With r2SCAN+U, we obtain for cubic MnF₄ (manganese fluoride) (P4₃32) an energy of formation of -2.4 eV/atom. As measured, MnF4 (phase not stated) has a formation enthalpy of -1108 kJ/mol (298 K).
With r²SCAN, we obtain for ThCr2Si2-type Co₂LaSi₂ a largest atomic moment of 0.75 μB, a magnetisation of 0.00 T, a size of the spin polarisation at Fermi level of 0.0 % and a lead of parallel spins over the best other order of -26 meV per magnetic atom.
Calculations on tetragonal CaB₂C₂ (I4/mcm) with r²SCAN yield a theoretical least direct gap of 1.03 eV.
Calculations on Cu2MgTe2 (P-3m1) with GGA-PBE yield a mean electron mass of 0.19 m_e.
Calculations on LaSbSe (P4/nmm) with r²SCAN yield a density of 6.65 g/cm³, an energy above competing phases of -106 meV/atom, a cohesive energy of 4.76 eV/atom and a states at Fermi level of 0.09 per eV per atom.
Calculations on trigonal Ti-Re-Tc compound TiReTc (P3m1) with r²SCAN yield a share of sunlight that a flat surface absorbs of 36 %, a plasmonic quality −ε1/ε2 at 633 nm of 0.00, a reflectance at 633 nm of 62 %, a transmittance of daylight through a film 10 nm thick of 12 %, a contrast of the reflectance between polarisations at 633 nm of 4 points and a mean ε2 of the transitions between bands from 800 to 2500 nm of 54.2.
Calculations on tetragonal TbPd₂Ge₂ (terbium palladium germanide) (I4/mmm) with r²SCAN (remark: 4f moments left out) yield a net moment of 0.0 μB/atom.
Calculations on orthorhombic BiB₃O₆ with r²SCAN (remark: without LO-TO splitting) yield a top optical phonon of 1328 cm-1. Experiment gives BiB3O6 (C2) a highest zone-centre phonon of 1484 cm⁻¹ (single crystal, 300 K, polarized infrared reflectivity).
Calculations on orthorhombic BaSrCdSb₂ (barium strontium cadmium antimonide) (Cmc2₁) with HSE yield a theoretical least direct gap of 1.16 eV, a density of 5.40 g/cm³ and an energy above competing phases of -24 meV/atom.
With HSE, we obtain for cubic Cs₂MgBeCl₆ (cesium magnesium beryllium chloride) (Fm3̄m) a theoretical band gap of 4.5 eV.
With r²SCAN, we obtain for hexagonal YPtP (yttrium platinum phosphide) (P6̄m2) (element: Pt) a mean screening shift of Pt 4f7/2 of 0.84 eV.
With r²SCAN, we obtain for cubic Sc₃TiS₄ (scandium titanium sulfide) (Pm3̄m) an energy of formation of -2.0 eV/atom.
Calculations on hexagonal Ba-Mg-Cu-Hg compound Ba₃Mg₃CuHg₂ (P6̄2m) with GGA-PBEsol yield an energy of formation of -0.3 eV/atom.
With r2SCAN+rVV10, we obtain for trigonal Rb₅Ag₃Cr₄O₁₆ (rubidium silver chromium oxide) (P3̄m1) a density of 4.56 g/cm³, an energy above competing phases of 41 meV/atom and a cohesive energy of 4.43 eV/atom.
Calculations on inverse perovskite InTi₃C with r²SCAN yield a net moment of 0.0 μB/atom.
With HSE, we obtain for ThAg2P2 (P-3m1) a theoretical least direct gap of 1.80 eV.
With r2SCAN+rVV10, we obtain for monoclinic BaSrTi₂O₆ (barium strontium titanium oxide) (Cm) a net moment of 0.0 μB/atom.
With r2SCAN with independent particles and HSE06's gap, at 589 nm, we obtain for tetragonal SnWO₄ (tin tungsten oxide) (I4₁/a) a birefringence at 589 nm, if that lies below the direct gap of 0.178 and a refractive index at 589 nm, if that lies below the direct gap of 2.47.
Calculations on SrCdSn2O6 (R3) with r2SCAN, averaged at 300 K yield a mean hole mass of 3.49 mₑ.
Calculations on tetragonal Au-Ga-Al compound Au₂GaAl₃ (P4̄m2) with GGA-PBEsol yield a volume of 18 Å³/atom.
With r2SCAN+U, we obtain for orthorhombic Fe₄O₅ (iron oxide) (Cmcm) (remark: the magnetic order is undecided) a largest atomic moment of 3.89 μB and a magnetisation of 0.00 T.
With r2SCAN+rVV10, we obtain for Li2HgSBr2 (Cmc21) (remark: without LO-TO splitting) a top optical phonon of 366 cm-1.
Calculations on LuThO3Cl (P4/nmm) with optB86b-vdW yield a net moment of 0.0 μB/atom.
With GGA-PBEsol, we obtain for hexagonal BaGe₅ (barium germanide) (P6/mmm) (wavelength: 800, thickness: 10) a least plasma energy over polarisations of 2.95 eV, a reflectance at 800 nm of 73 %, a plasmonic quality −ε1/ε2 at 800 nm of 1.27, a lightness L* of 88, a redness a* of 1 and a yellowness b* of 1.